According to DFT-PBE, Mg2SnSiO6 (R3) (on the lattice of Mg2GeSiO6) has a min. optical phonon freq. at Γ (imag. as negative) of 202.8 cm-1.

According to MACE-MPA-0 (machine-learned potential), cubic BaSrHfGeO₆ (F4̄3m) has a min. optical phonon freq. at Γ (imag. as negative) of 70.70 cm-1.

At the LDA+U level, tetragonal TaSbO₅ (I4mm) shows a min. optical phonon freq. at Γ (imag. as negative) of -166.5 cm-1.

According to SevenNet-l3i5 (machine-learned potential), PbCdSSe (R3m) has a min. optical phonon freq. at Γ (imag. as negative) of 48.14 cm-1.

At the DFT-PBEsol level, trigonal MgGeN₂ (P3m1) (ε_[0001] = +3%, uniaxial) shows a min. optical phonon freq. at Γ (imag. as negative) of 152.5 cm-1.

At the DFT-PBEsol level, SnBi (I-4m2) (+3.6% biaxial strain in the (100) plane, other dimensions held) shows a min. optical phonon freq. at Γ (imag. as negative) of 37.56 cm-1.

According to PET-OMat-S (machine-learned potential), Ag4CuNiSn2 (Pm) has a min. optical phonon freq. at Γ (imag. as negative) of 34.36 cm-1.

According to PET-OMat-S (machine-learned potential), hexagonal diamond Si (P6₃/mmc) (ε_[11̄00] = +1%, uniaxial) has a min. optical phonon freq. at Γ (imag. as negative) of 117.5 cm-1.

According to WC, zinc-blende GaAs (F-43m) (-3% uniaxial strain along [001]) has a min. optical phonon freq. at Γ (imag. as negative) of 267.6 cm-1.

According to MACE-MPA-0 (machine-learned potential), orthorhombic ZrCrS₂ (Pmm2) (remark: not the ground state) has a min. optical phonon freq. at Γ (imag. as negative) of 61.02 cm-1.

According to DFT-PBE, vacancy-ordered double perovskite Cs₂SnCl₆ (Fm3̄m) ((001) in-plane biaxial strain of +2%, no out-of-plane cell relaxation) has a min. optical phonon freq. at Γ (imag. as negative) of 29.84 cm-1, a mean electronic dielectric constant ε_∞ of 2.621 and a directionally averaged long-wavelength refractive index of 1.619. Experiment gives unstrained Cs2SnCl6 (Fm-3m) a refractive index of 1.672 (powder, at 589 nm, grain immersion in white light).

According to MACE-MPA-0 (machine-learned potential), cubic RuSi₂ (Fm3̄m) has a min. optical phonon freq. at Γ (imag. as negative) of 217.4 cm-1.

At the DFT-PBE level, tetragonal Y₂PdInSi₄ (P4/mmm) shows a min. optical phonon freq. at Γ (imag. as negative) of -81.09 cm-1.

At the EAM (force field) level, B2 W₀.₅Mo₀.₅ (ε_[111] = -4.5%, uniaxial) shows a min. optical phonon freq. at Γ (imag. as negative) of 182.8 cm-1.

According to DFT (LDA), orthorhombic ordered Ge₀.₅Si₀.₅O₂ (Cmmm) ((001) in-plane biaxial strain of +3%, no out-of-plane cell relaxation) has a min. optical phonon freq. at Γ (imag. as negative) of 199.3 cm-1 and a mean electronic dielectric constant ε_∞ of 3.978.

At the DFT-r2SCAN level, cubic MoO₃ (Pm3̄m) shows a min. optical phonon freq. at Γ (imag. as negative) of -451.4 cm-1.